Simulation summary

CrB-type NiB(0 0 1) surface, 10.4 Å film by PBE (remark: doubtful: it includes the strain energy of another functional's geometry) → surface energy 2.44 J/m2
SnGeSi (space group P3m1, #156), neutral vacant Ge site (Va_Ge) (next to 3 Si and 1 Sn), 24-atom cell by r²SCAN → density of states within about 0.4 eV of the Fermi level 0.261 states/eV per atom
Cd₃SSe₂(10-10) surface (space group P-3m1, #164), 6.8 Å film by PBEsol → electron affinity 3.87 eV
CdHgS₂(11-20) surface (space group R3m, #160), 6.2 Å film by HSE06@PBE → ionization energy 6.30 eV
2H-SiC, substitutional As on the C site (As_C), 1 in 24 by PBEsol (remark: doubtful) → net spin moment of the cell 0.339 μB, largest spin moment on one atom 0.004 μB
fcc Ni by PET-OMat-S (machine-learned potential) → bulk modulus 207 GPa; vs lab value: bulk modulus = 186 GPa (fcc)
Bi2InSbSe6 (space group Cm) by PBE+D3(BJ) → mean distance from Se to its 3 nearest neighbours 2.850 Å
GaAlS₃(0 0 1) surface (space group C2/m, #12), 6.9 Å film by PBE → calculated band gap 1.87 eV
TaNbC₂(11-20) surface (space group P-6m2, #187), 7.3 Å film by PBE (remark: doubtful: it includes the strain energy of another functional's geometry) → surface energy 2.31 J/m2
HfSi₇C₈ (space group Pm, #6), neutral Si antisite on the C site (Si_C) (site 2 of 8), 32-atom cell, from the pure elements by PBEsol → formation energy 3.84 eV
WRuIr₂O₈ (space group Cmmm, #65), neutral native O interstitial (Oᵢ), 24-atom cell by LDA → density of states within about 0.4 eV of the Fermi level 0.405 states/eV per atom
InLiO (space group P4/mmm) by LDA+U → density of states within about 0.4 eV of the Fermi level 0.169 states/eV per atom
B1 ScN by rev-vdW-DF2 → volume 11.4 Å³/atom; vs lab value: volume = 10.94 Å³/atom (diffraction)
Cs2AgTaS4 (space group Fddd) by PBEsol → formation energy -1.10 eV/atom
Nb2CP (space group P63/mmc), Ta substituting for Nb, 1 in 16 by r²SCAN → lattice constant a 3.306 Å, lattice constant c 11.52 Å, mean distance from the doped site to its 3 nearest neighbours 2.210 Å, change in volume per atom -0.094 %
SnSiO₄(1 0 0) surface (space group P-42₁m, #113), 8.9 Å film by PBE → electron affinity 5.58 eV
Mg₂Ag(0 0 1) surface (space group I4/mmm, #139), 15.1 Å film by WC (remark: doubtful: the k-mesh, or the interpolation on it, may be too coarse) → density of states within about 0.2 eV of the Fermi level 0.263 states/eV per atom
Bi₂Sb₂SeS₅, atomically thin sheet by PBE (remark: doubtful) → ionization energy 6.08 eV
HfSeTe, neutral vacant Te site (Va_Te) in a sheet, 48-atom cell by r²SCAN → calculated widest gap near the Fermi level 0.268 eV, calculated gap between filled and empty levels 0.000 eV
AlCu (space group P4/mmm), (110) surface, 7.9 Å film by PBEsol → surface energy 1.28 J/m2
CdSiCl6 (space group R3), sheet, 1 layer by rev-vdW-DF2 → electron affinity 3.99 eV
HfZrGe₂O₈ (space group I-4, #82), neutral Zr antisite on the Ge site (Zr_Ge) (site 2 of 2), 24-atom cell, from the pure elements by LDA (remark: doubtful: it includes the strain energy of another functional's geometry) → formation energy -5.43 eV
TaTiMo₁₀ (space group I4/mmm, #139) by PBE → formation energy -0.09 eV/atom
Mo(1 1 0) surface (space group Im-3m, #229), 8.9 Å film by PBEsol → surface energy 3.19 J/m2; vs lab value: Mo (Im-3m): mean surface energy = 1.96 J/m² (solid-vapor, at the melting point)
TaNiSi₂(1 0 0) surface (space group Pmn2₁, #31), 4.1 Å film by PBE → density of states within about 0.2 eV of the Fermi level 0.583 states/eV per atom
Ti2SiGe (space group Pm) by optB88-vdW → density of states within about 0.4 eV of the Fermi level 0.571 states/eV per atom
Ti₂Te₂P (space group R-3m, #166), atomically thin sheet, 3 layers by r2SCAN+rVV10 → work function 5.06 eV
YPtBi (space group F-43m, #216) by LDA → volume 24.0 Å³/atom
Mg3Sb2 (space group P-3m1), neutral Cu interstitial, 30-atom cell, Sb-rich by PBEsol (remark: doubtful: it includes the strain energy of another functional's geometry) → formation energy 0.74 eV
1T-HfS₂, atomically thin sheet, 3 layers by PBE0@PBE → electron affinity 4.54 eV
MnS₂ (space group P-1, #2) by r2SCAN+D3(BJ) (remark: doubtful) → hole mass (harmonic mean over directions) 1.247 m_e
ZrPtS2Se2 (space group Pm), sheet, 2 layers by r2SCAN+D3(BJ) (remark: doubtful) → electron affinity 5.50 eV